Calculated properties

Y2(SO4)3 (space group R-3c, rhombohedral)
functional: DFT (r2SCAN)
V/N: 17 Å³ per atom
observed: Y2(SO4)3 (Pbcn): volume 15.91 Å³/atom (diffraction)

Zn7P10 (space group Fdd2), Si on P's site, site 16b at 0.05 0.37 0.6, in the growth that favours it most
functional: r2SCAN with HSE06 band edges
formation energy E_f of the defect with charge +1 for a Fermi level at the top of the valence band: 0.98 eV
formation energy E_f of the defect with charge 0 for a Fermi level at the top of the valence band: 1.47 eV
formation energy E_f of the defect with charge -1 for a Fermi level at the top of the valence band: 1.99 eV

monoclinic ZrO2 (space group P21/c, monoclinic), Ga(i) diffusion, q = +1
functional: hybrid DFT (HSE06)
energy barrier for migration along [1 0 1]: 2.56 eV

Ba2InAlO5(10-10) slab (space group P63/mmc, hexagonal), outermost layer a half-occupied layer of O, subsurface Ba3In2O2, 4 O and Ba2Al4O4
functional: DFT (r2SCAN)
surface relaxation Δz of the outer O atoms (relative to the slab center, outward positive): 0.54 Å

C12H12F4O8Zn (space group P-1), (101) surface, ending in H (out of HF) over H, half a plane of H2C2O2, F (out of HF) and H2CF, from the bulk band edges
functional: hybrid DFT (HSE06)
electron affinity: 2.1 eV

α-quartz GeO2 (space group P3121), Si on Ge's site next to a vacancy of O
functional: hybrid DFT (HSE06)
net magnetic moment of the defect with charge 0: 0 μB

AgCuHgSiSe4 (space group I-4, tetragonal), F(Se) center, growth conditions giving the lowest defect formation energy
functional: r2SCAN with HSE06 band edges
remark: further charges may be stable
formation energy for E_F in the middle of the band gap: 0.80 eV

Mg2Sn2As3P(001) slab (space group C2, monoclinic), outermost layer a half-occupied layer of As, subsurface Mg, from the bulk band edges
functional: hybrid DFT (HSE06)
electron affinity: 3.5 eV

CaWO4 (space group I41/a, tetragonal), Ca(i) center
functional: r2SCAN with HSE06 band edges
remark: further charges may be stable
E(+1/+2) - E_VBM: 3.87 eV
E_CBM - E(+1/+2): 1.82 eV
E(0/+1) - E_VBM: 4.55 eV
E_CBM - E(0/+1): 1.13 eV

HfZrO4 (space group Pc, monoclinic), F(O)–Al(Zr) pair, compositionally ordered alloy
functional: hybrid DFT (HSE06)
remark: shallow levels aren't counted
most positive stable net charge: 1 e
most negative stable charge state: -2 e

Ba3Ca2Si2N6 (space group C2/c, monoclinic), N(Si) center
functional: r2SCAN with HSE06 band edges
number of unpaired electrons in the +1 charge state: 0.00
number of unpaired electrons in the -1 charge state: 0.00
number of unpaired electrons in the -2 charge state: 1

zinc-blende CdTe, Be(i) diffusion, q = +2
functional: DFT (r2SCAN)
remark: this method missed its lab check
energy barrier for migration in three dimensions: 0.75 eV

orthorhombic CoSe2, isolated Zr solute atom
functional: DFT (r2SCAN)
remark: it replaces Co; with a chemical potential of -1.01 eV for the replaced atom
dissolution energy from the elemental solute: -1.94 eV

TmCuSi(0001) slab (space group P63/mmc, hexagonal), outermost layer Tm, subsurface CuSi
functional: DFT (r2SCAN)
vacuum work function: 3.4 eV

C8H16FeN4Na2O4S2(001) slab (space group P21/c, monoclinic), outermost layer 2 H (out of CH2), subsurface C (out of CH2), H, H, HN, H, H, CO, C, S, HO, N, C, Na2Fe, C, N, HO, S, C, CO, H, H, HN, H, H, CH2, CH2 and H, from the bulk band edges
functional: r2SCAN+rVV10
VBM depth below vacuum: 5.0 eV

BaSi6N8 (space group Imm2), Si vacancy, site 4d at 0 0.37 0.48
functional: r2SCAN with HSE06 band edges
E(+2/+4) - E_VBM: 0.45 eV
E_CBM - E(+2/+4): 4.07 eV
E(+1/+2) - E_VBM: 0.82 eV
E_CBM - E(+1/+2): 3.70 eV
E(−2/−1) - E_VBM: 1.92 eV
E_CBM - E(−2/−1): 2.59 eV

La3YO6 (space group Ia-3), Mg on Y's site
functional: hybrid DFT (HSE06)
remark: further charges may be stable
E(+1/+2) - E_VBM: 0.58 eV
E_CBM - E(+1/+2): 3.96 eV
E(−1/+1) - E_VBM: 1.06 eV
E_CBM - E(−1/+1): 3.47 eV

NiPdF6(01-12) slab (space group R-3, rhombohedral), outermost layer a half-occupied layer of F, subsurface 2 F and NiPd, from the bulk band edges
functional: hybrid DFT (HSE06)
VBM depth below vacuum: 10.4 eV

Ca4AsPO (space group I4mm, tetragonal), V(P) center
functional: r2SCAN with HSE06 band edges
remark: further charges may be stable
emission bandwidth at 300 K for hole capture by a center of charge +1: 0.40 eV

NASICON-type NaHf2(AsO4)3, Al(Hf) center
functional: r2SCAN with HSE06 band edges
remark: further charges may be stable
E(−1/0) - E_VBM: 1.68 eV
E_CBM - E(−1/0): 4.52 eV

BaPt2S3(101) slab (space group P41212, tetragonal), outermost layer a half-occupied layer of Pt, subsurface Ba, from the bulk band edges
functional: hybrid DFT (HSE06)
electron affinity: 2.2 eV

CdSe6Br2 (space group C2/m, monoclinic)
functional: r2SCAN+rVV10
distance to the convex hull: 41 meV/atom
cohesive energy: 2.59 eV atom⁻¹
mass per unit volume: 4.98 g/cm³

HfNb3O6 (space group R-3), (21-34) surface, ending in Hf0.5Nb0.5O2 (out of HfNb3O6) over Hf0.5Nb2.5O4 (out of HfNb3O6) and HfNb3O6
functional: DFT (r2SCAN)
directionally averaged tensile surface stress: -0.2 N/m

SrBi2Ta2O9(100) slab (space group Aea2, orthorhombic), outermost layer a half-occupied layer of O, subsurface SrBi2Ta2O3, from the bulk band edges
functional: hybrid DFT (HSE06)
electron affinity: 4.1 eV
observed: SrBi2Ta2O9 (Cmc21): electron affinity 3.4 eV (film, XPS)